Calculated properties

trigonal AlInN₂ (No. 156) by PBEsol+D3 -> mean atomic volume 12.7 Å^3/atom
antifluorite Li₂Te, (001) biaxial strain, ε = -0.5% by PBEsol -> computed energy gap 2.32 eV
orthorhombic Ga₃Sc₂N₅ (No. 44) by MACE-MPA-0 (machine-learned potential) -> B0 140 GPa
CdSc2SeTe3 (P1) by r2SCAN (remark: without LO-TO splitting) -> top zone-centre optical mode 273 cm-1
orthorhombic TiSc₂N₃ (No. 71) by PBEsol -> enthalpy of formation -2.03 eV atom⁻¹
tetragonal ZnCd₂Mg₃Te₆ (No. 115) by r2SCAN -> average electron effective mass 0.16 mₑ
orthorhombic CdBeSeTe (No. 25) by LDA+SOC -> computed energy gap 0.70 eV
rhombohedral TlCaSeI (No. 160) by r²SCAN+rVV10 -> hole effective mass mh* harmonically averaged over directions 0.464 mₑ
WZ GaAs by r2SCAN -> mean atomic volume 22.7 Å^3/atom [measured: GaAs (F-43m): volume 22.59 Å³/atom (diffraction)]
orthorhombic RhAl₂Ru₃Mo₂ (No. 38) by r2SCAN -> computed energy gap 0.00 eV
Ga3Al2PAs4 (R3m) by r2SCAN -> D_calc 4.423 g cm⁻³, average nearest-neighbor distance 2.424 Å, lattice parameter a 3.980 Å, cell length c 48.76 Å, mean Ga-site bond distance (CN = 4) 2.432 Å
KAlSbH (R3m), -2% biaxial strain in the (0001) plane by M06-2X -> computed minimum direct band gap 4.604 eV
Al4P3As (Amm2) by HSE06 -> computed energy gap 2.03 eV
monoclinic SnCdO₃ (No. 11) by WC -> enthalpy of formation -1.38 eV atom⁻¹
Co4Ni2AlIn5 (I4/mmm) by HSE06 (remark: without LO-TO splitting) -> top zone-centre optical mode 286 cm-1
tetragonal AlScN₂ (No. 115), (110) biaxial strain, ε = +2% by DD-RSH-CAM -> computed energy gap 3.93 eV